Computed values

Compound & Space group & System & Theory & Result & expt. \\
\hline
phosphorus oxynitride & C2 & - & DFT-PBE & volume 19 Å³/atom & - \\
Ag4U3O10 & Cmmm & - & r2SCAN+U & energy of formation -2.2 eV/atom & - \\
ZrMoP & Pnma & - & DFT (r2SCAN) & energy of formation -1.0 eV/atom & - \\
NH4Sn2I5 & P31m & - & DFT (r2SCAN) & volume 34 Å³/atom & - \\
caesium lithium tungstate & I-4 & - & DFT-PBE & density 4.27 g/cm³; cohesive energy 5.61 eV/atom & - \\
Ba3Bi2Si3O12 & P-3 & - & HSEsol & calculated band gap 4.3 eV & - \\
GdNi3B & Pm-3m & - & DFT (r2SCAN) & calculated band gap 0.0 eV & - \\
Li3TeF & Pm-3m & - & DFT (r2SCAN) & energy of formation -1.9 eV/atom & - \\
Tl2PdBr4 & Pmma & - & r2SCAN+rVV10 & volume 29 Å³/atom & - \\
TlCuS & Pnma & - & hybrid DFT (HSE06) & calculated band gap 0.5 eV & - \\
Fe2UO6 & P42/mnm & transition: Néel & r2SCAN+U fit to orders, mean field & mean-field Néel temperature by the fit to orders 444 K & - \\
CePt3Cr4O12 & Im-3 & - & r2SCAN+U & calculated band gap 0.0 eV & - \\
SrNi2P2 & I4/mmm & - & DFT (r2SCAN) & shear modulus 43 GPa; Young's modulus 110 GPa & - \\
As2Se2S & P1 & - & HSE06+D3 & energy of formation -0.1 eV/atom & - \\
CsRbAu2 & C2/c & - & DFT (r2SCAN) & volume 38 Å³/atom & - \\
LiV2O5 & Cm & - & r2SCAN+U & volume 11 Å³/atom & LiV2O5 (Cmcm): volume = 12.53 Å³/atom (diffraction) \\
CsCuF3 & I4/mcm & transition: Néel & PBE+U linear response & Curie-Weiss temperature by linear response -224 K; magnon bandwidth by linear response 143 meV; magnon speed by linear response 83.6 km/s & - \\
BiCuSeCl2 & Pnma & - & hybrid DFT (HSE06) & calculated least direct gap 1.80 eV & band gap = 1.33 eV (powder, 300 K, diffuse reflectance) \\
RbVO2F & Pmm2 & - & r2SCAN+rVV10 & density 4.16 g/cm³; cohesive energy 5.17 eV/atom & - \\
Ag3SbS4 & I-42m & ion: Ag, by: vacancy, directions: 1 & a learned potential (on structures that it relaxed and DFT didn't) & migration barrier for Ag by vacancies, by a learned potential 0.42 eV & - \\
AcPtSb & P213 & - & r2SCAN+rVV10 & volume 29 Å³/atom & - \\
silver tantalate & R-3c & - & DFT (r2SCAN) & density 9.23 g/cm³; energy above competing phases -1 meV/atom; cohesive energy 6.10 eV/atom & AgTaO3 (perovskite type): density = 9.244 g/cm³ (X-ray cell volume) \\
full-Heusler Co2HfSi & - & transition: Curie & PBE linear response, mean field & mean-field Curie temperature by linear response 747 K & - \\
Co3NbN4 & P-43m & - & DFT (r2SCAN) & volume 11 Å³/atom & - \\